Calculated properties

L12 NbRh$_3$ by OFR2 → stiffness matrix element C33 439 GPa, stiffness matrix element C44 196 GPa, stiffness matrix element C66 196 GPa
cobalt(II) antimonate (P4$_2$/mnm) by r2SCAN0 → local spin moment on Co 2.66 μB; vs experiment: ordered moment 3.3 μB (for Co, give or take 0.2, extrapolated to 0 K, by neutron diffraction)
La$_3$Si$_2$ (P4/mbm) by PBEsol → formation enthalpy -0.65 eV atom⁻¹
thorium oxide sulfide (P4/nmm) by r2SCANh → V/N 17.8 Å³ per atom; vs experiment: volume 17.66 Å³/atom (diffraction)
CeB6 (Pm-3m) by revPBE → V/N 10.1 Å³ per atom; vs experiment: volume 10.16 Å³/atom (338 K, diffraction)
tetragonal gamma-lithium aluminium oxide by vdW-DF-cx → formation enthalpy -2.80 eV atom⁻¹; vs experiment: formation enthalpy -1190 kJ/mol (298 K, Kubaschewski's thermochemical tables)
tetragonal neodymium orthovanadate, geometry optimized with r2SCAN by HISS (remark: 4f levels left out) → theoretical band-gap energy 5.23 eV; vs experiment: optical gap 3.72 eV (at room temperature, by reflectance and optical absorption, on a single crystal)
antifluorite diberyllium carbide by rVV10 → V/N 6.8 Å³ per atom; vs experiment: volume 6.77 Å³/atom (diffraction)
pyrite-type manganese diselenide by MS2 → V/N 21.4 Å³ per atom; vs experiment: volume 22.02 Å³/atom (diffraction)
kieserite-type FeSO$_4$·H$_2$O by revPBE+D3 (remark: D3 may have made this false) → lattice parameter along the a axis 6.990 angstrom, lattice parameter b 7.675 angstrom, c lattice constant 7.646 angstrom, β angle 116.45 °; vs experiment: a = 7.04, b = 7.576, c = 7.745 Å (single crystal, 113 K, single-crystal XRD, on the paper's own axes)
chalcopyrite cadmium tin diarsenide (I-42d) by PBE → V/N 29.4 Å³ per atom
defect chalcopyrite mercury selenogallate (I-4) by PBEsol → theoretical minimum direct band gap 0.93 eV; vs experiment: smallest direct gap 1.95 eV (thiogallate, 300 K, optical)
D023 hafnium trialuminide (I4/mmm) by SCAN → V/N 16.7 Å³ per atom
spinel cobalt(II,III) sulfide by optB88-vdW → local spin moment on Co 0.60 μB
CuSO$_4$·5H$_2$O (P-1) by r2SCAN → V/N 8.5 Å³ per atom; vs experiment: volume 8.55 Å³/atom (295 K, diffraction)
Na$_2$ZnSn$_2$S$_6$ (Fdd2) by PBE → formation enthalpy -0.71 eV atom⁻¹